Computed values

3R-MoSe2 was studied in rVV10, where its theoretical bandgap equals 0.80 eV. As measured, MoSe2 (3-layer polytype, R3m) has an optical gap of 1.4 eV (nanostructure, 2 layers, 4 K, photoluminescence). In2Ga5N4As3 (space group #8) was studied in optB86b-vdW, where its theoretical bandgap equals 0.00 eV. Within HSE06, LuInB2O6 (space group #148) is found to have a theoretical bandgap of 5.70 eV. ZrNbN2 (space group #59) was studied in v2-sregTM, where its theoretical bandgap equals 0.00 eV. Within r2SCAN, Ga2Al5As2Sb5 (space group #160) (+2.4% uniaxial strain along [0001], other dimensions held) is found to have a theoretical bandgap of 0.62 eV. Ga2AlBSb4 (space group P-42m) was studied in B1WC, where its theoretical bandgap equals 0.71 eV. Within DSH, AuAsCO (space group P21/m) is found to have a theoretical bandgap of 2.46 eV. Within DSH, InAl3N4 (space group #156) is found to have a theoretical bandgap of 3.05 eV. Within HSE06, Cu2ZnSnS4 (space group P-42c) is found to have a theoretical bandgap of 1.29 eV. Na3AsSe4 (space group I-43m) (on the lattice of Na3PSe4) was studied in HSE06, where its theoretical bandgap equals 1.58 eV. Within HSE06, Ge5SnS5Te (space group #156) (-2.4% biaxial strain in the (0001) plane) (remark: doubtful: so small a gap may close between the k-points) is found to have a theoretical bandgap of 0.06 eV. Within PBEsol+SOC, SnCo3Ge2 (space group #191) is found to have a theoretical bandgap of 0.00 eV.